Hf3TcNi2Sb3 (I-4m2)
functional: DFT (r2SCAN)
density: 10.50 g/cm³
cohesive energy: 5.30 eV/atom
states at Fermi level: 0.138 per eV per atom

Nb2SiI2 (P-3m1)
functional: r²SCAN+rVV10
net moment: 0.00 μB/atom

tetrarooseveltite (BiAsO4)
functional: DFT (r2SCAN)
calculated least direct gap: 3.71 eV

HgAs2 (P-3m1)
functional: r²SCAN+D4
mean electron mass: 0.20 m_e

SrLaNi4P4 (P4/mmm)
functional: PBEsol, at 300 K with vibrations
volume at 300 K with vibrations by PBEsol: 15.23 Å³ per atom

CoSc(BO3)2 (R-3)
functional: the Bethe-Salpeter equation (on r²SCAN's bands)
binding energy of the lowest singlet exciton by the Bethe-Salpeter equation: 2.217 eV
height of the first bright exciton above the lowest singlet: 1877 meV
separation of the lowest singlet from the first that isn't dark: 1797 meV
total oscillator strength of the first bright exciton: 0.46 per nm³
best-polarised oscillator strength of the first bright exciton: 0.7 per nm³
height of the lowest singlet exciton above the lowest triplet: 732.8 meV

BaPdSi3 (I4mm)
functional: DFT (r2SCAN)
logarithmic mean energy of the phonons that couple in r2SCAN: 19.2 meV
London penetration depth without defects in r2SCAN: 50 nm
coherence length without defects in r2SCAN: 181 nm
spread of the superconducting gap over the Fermi surface in r2SCAN: 42 %
product of λ and the phonons' mean square energy in r2SCAN: 343 meV²

γ-Sr2GeSe4
functional: r²SCAN+rVV10
volume: 28.7 Å³/atom
observed: volume = 28.70 Å³/atom (diffraction)

Ta3W2NiSi3 (Amm2)
functional: DFT (r2SCAN)
density: 13.23 g/cm³
energy above competing phases: 4 meV/atom
cohesive energy: 7.01 eV/atom
states at Fermi level: 0.43 per eV per atom

YNiGe3 (Cmmm)
functional: DFT (r2SCAN)
root-mean-square Fermi velocity: 6.85 10⁵ m/s
ratio of the highest to the lowest plasma frequency: 1.90

Th2(CN2)N2 (Cmce)
functional: DFT (PBEsol)
electronic permittivity: 6.75
lowest optical vibration at Γ: 92 cm⁻¹
highest vibration at Γ, with the longitudinal shift: 2020 cm⁻¹
mean frequency of the polar vibrations: 178 cm⁻¹

Yb2BeSi2O7 (P-42_1m)
functional: DFT (r2SCAN)
net moment: 0.00 μB/atom

Y6WO12 (R-3)
functional: hybrid DFT (HSE06)
calculated band gap: 4.53 eV

Zr4CN3 (P4/mmm), temperature: 300
functional: PET-OMAD, anharmonic (SCPH), static frequency at 300 K, on a structure that the potential relaxed and DFT didn't
static frequency of the lowest optical mode at Γ at 300 K by SCPH in a learned potential: 136 cm⁻¹

ThIrAu (I4/mmm)
functional: DFT (PBE)
energy of formation: -0.82 eV/atom

Li2Ca2(CO3)3 (P1)
functional: DFT (r2SCAN)
energy of formation: -2.26 eV/atom

ScNiAs (Pnma)
functional: r²SCAN+rVV10
calculated band gap: 0.00 eV

Si12O23 (P1)
functional: DFT (r2SCAN)
volume: 14.7 Å³/atom

ThNCl (P4/nmm), temperature: 300
functional: Boltzmann equation in PET-MAD, on a structure that the potential relaxed and DFT didn't
share of the lattice thermal conductivity that is tunnelling between modes at 300 K by the Boltzmann equation in a learned potential: 1 %
share of the heat-carrying phonons' scattering that is by four-phonon collisions at 300 K by the Boltzmann equation in a learned potential: 9 %
free path beyond which half of the heat is carried at 300 K by the Boltzmann equation in a learned potential: 20.7 nm

CuAs2Cl (R3m)
functional: DFT (r2SCAN)
net moment: 0.00 μB/atom

LiMgAsO4 (Pnma)
functional: r²SCAN+rVV10
density: 3.79 g/cm³
energy above competing phases: 4 meV/atom
cohesive energy: 4.78 eV/atom

BaB2O2(OH)2 (C2/m)
functional: DFT (r2SCAN)
density: 3.37 g/cm³
energy above competing phases: 285 meV/atom
cohesive energy: 5.35 eV/atom

LaCo2B2C (I4/mmm), no spin
functional: DFT (r2SCAN)
density: 7.01 g/cm³
cohesive energy: 5.84 eV/atom
states at Fermi level: 0.71 per eV per atom

cotunnite-type BaCl2
functional: hybrid DFT (HSE06)
calculated band gap: 6.30 eV

AgScSe2 (R-3m)
functional: hybrid DFT (HSE06)
calculated least direct gap: 2.58 eV
density: 5.83 g/cm³
energy above competing phases: 41 meV/atom
observed: AgScSe2 (orthorhombic, AgErSe2 type, P212121): density = 5.33 g/cm³ (X-ray density)

La2CoFeO6 (C2/m)
functional: r²SCAN+U
magnetisation: 0.50 T
lead of parallel spins over the best other order: 31 meV per magnetic atom

RbCd3V3O11 (P2_1/c)
functional: DFT (r2SCAN)
calculated band gap: 3.40 eV

Cs2SnBiAs (C2/m)
functional: hybrid DFT (HSE06)
calculated least direct gap: 1.36 eV

MgRhH (P4/mmm)
functional: r²SCAN+rVV10
volume: 10.9 Å³/atom

CdAs (Pbca)
functional: r²SCAN+rVV10
net moment: 0.00 μB/atom

PtRhSBr5 (P-1)
functional: r²SCAN+rVV10, averaged at 300 K
mean hole mass: 2.59 mₑ

AgAlO2 (P6_3/mmc)
functional: DFT (r2SCAN)
density: 6.29 g/cm³
energy above competing phases: -59 meV/atom
cohesive energy: 5.22 eV/atom